Calculated properties

ScFeRh2 (Fm-3m) by r²SCAN -> mean atomic volume 15 Å³/atom
monoclinic Tc₅Ca₄O₂₀ (C2/c, monoclinic) by r²SCAN -> mean atomic volume 14 Å³/atom
tetragonal MgLi₂O₂ (P4₂/nmc, tetragonal) by r²SCAN -> mean atomic volume 10 Å³/atom
trigonal AlGeAsO₆ (P321, trigonal) by r²SCAN+rVV10 -> mean atomic volume 9 Å³/atom
tetragonal Pt₅GeSb (P4/mmm, tetragonal) by r²SCAN -> mean atomic volume 17 Å³/atom
monoclinic AsSeF (P2₁/c, monoclinic) by r²SCAN+rVV10 -> mean atomic volume 21 Å³/atom
orthorhombic actinium sesquisulfide (Pnma, orthorhombic) by HSE06 -> mean atomic volume 28 Å³/atom
rhombohedral Ge₄SiSb₃ (R3m, rhombohedral) by optB86b-vdW -> mean atomic volume 27 Å³/atom
CdAl2GeAs4 (I-4) by r²SCAN+rVV10 -> mean atomic volume 24 Å³/atom
tetragonal Tc₅Ge₂As₅ (P-4n2, tetragonal) by r²SCAN+rVV10 -> mean atomic volume 16 Å³/atom
tetragonal Ga₈Co₉Sb₂ (P4/mmm, tetragonal) by r²SCAN -> mean atomic volume 14 Å³/atom
cubic AgBa₂As (Fm-3m, cubic) by r²SCAN+rVV10 -> mean atomic volume 32 Å³/atom
orthorhombic ordered CdTe₀.₂₅Se₀.₇₅ (Pmm2, orthorhombic) by r²SCAN+rVV10 -> mean atomic volume 30 Å³/atom
tetragonal Al₃Si₇C₈N₂ (P-4m2, tetragonal) by r²SCAN -> mean atomic volume 11 Å³/atom
SiBrCl (Cmcm) by r²SCAN+rVV10 -> mean atomic volume 33 Å³/atom
1T-zirconium(IV) selenide by optB86b-vdW -> mean atomic volume 25 Å³/atom
orthorhombic titanium(IV) oxide (Pbca, orthorhombic) by r²SCAN -> mean atomic volume 9 Å³/atom; vs expt.: TiO2 (P42/mnm): volume = 10.41 Å³/atom (diffraction)
rhombohedral FeMgGe₂O₆ (R3, rhombohedral) by HSE06 -> mean atomic volume 10 Å³/atom
orthorhombic GaCsC₉Te₂ (Fmmm, orthorhombic) by LDA -> mean atomic volume 18 Å³/atom
Sr2NdSbO6 (P21/c) by r²SCAN -> mean atomic volume 15 Å³/atom
triclinic Ta₂Ti₂Sc₉C₁₁ (P1, triclinic) by r²SCAN -> mean atomic volume 13 Å³/atom
tetragonal BePd₂Li₂ (I4/mmm, tetragonal) by r²SCAN -> mean atomic volume 13 Å³/atom
hcp Fe (P63/mmc) by r²SCAN -> mean atomic volume 12 Å³/atom; vs expt.: Fe (Im-3m): volume = 11.84 Å³/atom (diffraction)
MgCdSn2As4 (I-4) by r²SCAN -> mean atomic volume 28 Å³/atom